Calculated properties

[revPBE] LuYO3 (P3m1, trigonal): calculated minimum direct band gap = 4.514 eV
[PBE] hexagonal ReB2(10-10) surface (P6_3/mmc, hexagonal), 5.0 Å film: vacuum work function = 4.63 eV
[r²SCAN+D3(BJ)] GeCrTe3 (R-3, rhombohedral): V/N = 28.1 Å³ per atom [observed: volume = 27.36 Å³/atom (270 K, diffraction)]
[vdW-DF] Ru2P(1 1 1) surface (Fm-3m, cubic), 6.3 Å film: electronic DOS in a window of about ±0.2 eV centered on the Fermi energy = 1.457 states/eV per atom